First-principles data

WRu in Imma / DFT-PBE / atomic volume: 15.0 Å³ per atom
orthorhombic Cu₆GaGe (copper gallium germanide) in Pmm2 / DFT-PBEsol / atomic volume: 12.1 Å³ per atom
triclinic Ge₂Sb₂Te₅ in P1̄, P-1 order with 61% unlike pairs / DFT-PBE / atomic volume: 32.4 Å³ per atom
orthorhombic InGaAsSb in Pmm2 / PET-MAD-S 1.6 (machine-learned potential) / atomic volume: 28.6 Å³ per atom
tetragonal Ag₂TiMoO₆ (silver titanium molybdenum oxide) in P4/mmm / CHGNet 0.3.0 (machine-learned potential) / atomic volume: 12.1 Å³ per atom
trigonal Mn₂PdSSe₂ in P3m1 / DFT-PBEsol / atomic volume: 17.1 Å³ per atom
orthorhombic Sr-Ca-Sn compound SrCaSn in Pnma / PET-OMAD-S (machine-learned potential) / atomic volume: 33.6 Å³ per atom; vs observed: volume 35.12 Å³/atom (diffraction)
hexagonal ZnGeN₂ in P6̄m2 / vdW-DF-cx / atomic volume: 12.8 Å³ per atom; vs observed: ZnGeN2 (Pna21): volume 11.40 Å³/atom (diffraction)
C16 Zr2Ni in I4/mcm, -1.5% uniaxial strain along [100] / DFT-PBE / atomic volume: 18.4 Å³ per atom; vs observed: unstrained Zr2Ni (I4/mcm): volume 18.32 Å³/atom (diffraction)
L12 Cu₃Ag, +2% biaxial strain in the (001) plane / EAM (force field) / atomic volume: 13.4 Å³ per atom
SrZrPt4 in F-43m / DFT-PBEsol / atomic volume: 18.2 Å³ per atom
rock-salt SnTe in Fm3̄m / DFT-PBE / atomic volume: 33.5 Å³ per atom; vs observed: volume 31.55 Å³/atom (diffraction)
monoclinic Sn₅Ge₄Si in Cm, +2% uniaxial strain along [010] / GFN1-xTB (tight binding) / atomic volume: 28.1 Å³ per atom
tetragonal Ba₆ZrSnO₂ (barium zirconium tin oxide) in P4/mmm, +1% uniaxial strain along [001] / DFT (LDA) / atomic volume: 31.0 Å³ per atom
monoclinic Cd₃ZnS₄ (cadmium zinc sulfide) in Pm, -1% biaxial strain in the (001) plane / PET-MAD-S 1.6 (machine-learned potential) / atomic volume: 23.5 Å³ per atom
cubic Ni-Au-Sn compound Ni₂AuSn in F4̄3m / revPBE / atomic volume: 15.6 Å³ per atom
trigonal ZrNbN₂ (zirconium niobium nitride) in P3m1 / PET-MAD-S 1.6 (machine-learned potential) / atomic volume: 14.4 Å³ per atom
rhombohedral AgCu₃O₂ (silver copper oxide) in R3̄m, at 4 GPa / DFT-PBEsol / atomic volume: 13.2 Å³ per atom
Na2O in Pn-3m / rSCAN / atomic volume: 20.8 Å³ per atom; vs observed: Na2O (Fm-3m): volume 14.25 Å³/atom (diffraction)
orthorhombic Nb₄CN₃ in Imm2, +3.6% uniaxial strain along [010] / MACE-MPA-0 (machine-learned potential) / atomic volume: 11.3 Å³ per atom
orthorhombic Mg₃Mn₄O₇ (magnesium manganese oxide) in Immm / PET-OMat-S (machine-learned potential) / atomic volume: 10.8 Å³ per atom
SnSi3O8 in C2/m, +1% uniaxial strain along [010] / rigid-ion Morse (force field) / atomic volume: 9.2 Å³ per atom
tetragonal Li₅Cl₄Br in I4/mmm / DFT-PBE / atomic volume: 18.2 Å³ per atom
orthorhombic Cr₂MoO₉ (chromium molybdenum oxide) in Cmmm / SevenNet-l3i5 (machine-learned potential) / atomic volume: 14.1 Å³ per atom
rhombohedral Al₄TeSeS₂ in R3m / PBE+D4 / atomic volume: 24.0 Å³ per atom
tetragonal ZrOS, -2% uniaxial strain along [110] / DFT-PBEsol / atomic volume: 13.3 Å³ per atom; vs observed: unstrained ZrOS (P213): volume 15.40 Å³/atom (diffraction)
HCrO2 in Pnma / DFT-PBE / atomic volume: 8.3 Å³ per atom; vs observed: HCrO2 (Pmn21): volume 7.82 Å³/atom (diffraction)
Li5AgCl6 in C2/m / PET-OMAD-S+D3(BJ) (machine-learned potential) / atomic volume: 16.2 Å³ per atom
tetragonal SrPbTi₂O₆ (strontium lead titanium oxide) in P4/mmm / MACE-MPA-0+D3(BJ) (machine-learned potential) / atomic volume: 12.2 Å³ per atom
anhydrite (CaSO₄) in Cmcm / SevenNet-0 (machine-learned potential) / atomic volume: 13.2 Å³ per atom; vs observed: volume 12.76 Å³/atom (diffraction)
hexagonal Ti₂NBr in P6̄m2, -2% biaxial strain in the (0001) plane / DFT-PBEsol / atomic volume: 12.7 Å³ per atom
tetragonal La-Y-Al compound LaY₃Al₈ in I4̄2d / PET-OMat-S (machine-learned potential) / atomic volume: 20.9 Å³ per atom